Simulation summary

Compound & Space group & System & Functional & Remark & Volume [Å³/atom] & lab value \\
\hline
β-MgAgSb & - & (100) plane strained biaxially by +0.75% & CHGNet 0.3.0 (machine-learned potential) & - & 22.9 & unstrained MgAgSb (I-4c2): volume 22.27 Å³/atom (diffraction) \\
lead tin mercury telluride Pb₂Sn₂HgTe₅ & Cm & - & SevenNet-l3i5 (machine-learned potential) & - & 34.0 & - \\
TiPd3Au2 & Cmmm & - & BEEF-vdW & - & 16.5 & - \\
Ba₂Ni intermetallic & R-3m & - & r²SCAN & - & 43.1 & - \\
TaPt intermetallic & Pmma & - & EAM (force field) & doubtful: it relaxed to a cell whose proportions differ from the given one's by over 8% & 16.7 & - \\
Ti3W & Pm-3n & - & HSEsol+SOC & - & 16.1 & - \\
Cu₃SbS₄ & P-43m & - & SevenNet-l3i5 (machine-learned potential) & - & 19.9 & Cu3SbS4 (I-42m): volume 19.49 Å³/atom (diffraction) \\
CdZn5S4Se2 & P3m1 & - & Stillinger-Weber (force field) & - & 21.6 & - \\
cadmium tin zinc telluride CdSnZn₂Te₄ & I-4 & - & PBEsol & - & 33.1 & - \\
niobium gallium carbide Nb₂GaC & R-3m & - & WC & - & 14.4 & - \\
radium strontium tungsten oxide Ra₂SrWO₆ & C2/m & - & PET-MAD-S 1.6 (machine-learned potential) & - & 16.6 & - \\
calcium scandium nitride CaSc₃N & Pm-3m & - & PET-OMat-S (machine-learned potential) & - & 20.6 & - \\